Task: estimate the DFT (r2SCAN) result for rhombohedral KGdSe2 (space group R-3m).
Answer: formation energy -2.02 eV per atom

Task: estimate the DFT (PBE) result for trigonal Li2PSe3 (space group P-31m).
Answer: net magnetic moment 0.00 μB per atom

Q: What does DFT (PBE) give for tetragonal lithium monosilicide (space group I4_1/a)?
A: The shear modulus is 36 GPa and the Young's modulus is 87 GPa.

Task: estimate the r2SCAN+U result for CoO (space group F-43m).
Answer: density 5.24 g/cm³
As measured, CoO (fcc, Fm-3m) has a density of 6.45 g/cm³.

Task: estimate the r2SCAN+U+rVV10 result for triclinic NaCrPO4 (space group P-1).
Answer: volume 11.8 Å³ per atom

Task: estimate the HSEsol result for Cs3Si3P5 (space group Pmm2).
Answer: formation energy -0.37 eV per atom

Task: estimate the r2SCAN+rVV10 result for BaGa2SiS6 (space group P1).
Answer: net magnetic moment 0.00 μB per atom

Q: What does DFT (r2SCAN) give for tetragonal SrMo2Ge2 (space group I4/mmm)?
A: The volume is 19.8 Å³ per atom.

Task: estimate the hybrid DFT (HSE06) result for orthorhombic NiHfS2 (space group Pnma).
Answer: calculated band gap 0.67 eV

Task: estimate the r2SCAN+U result for hexagonal LiFeBO3 (space group P6_3/m).
Answer: volume 9.8 Å³ per atom
As measured, LiFeBO3 (P21/c) has a volume of 9.70 Å³/atom (293 K, diffraction).

Task: estimate the DFT (r2SCAN) result for rhombohedral TlCrS2 (space group R3m).
Answer: shear modulus 32 GPa and Young's modulus 82 GPa

Task: estimate the hybrid DFT (HSE06) result for tetragonal KNaIn2Po4 (space group P4/mcc).
Answer: calculated band gap 0.94 eV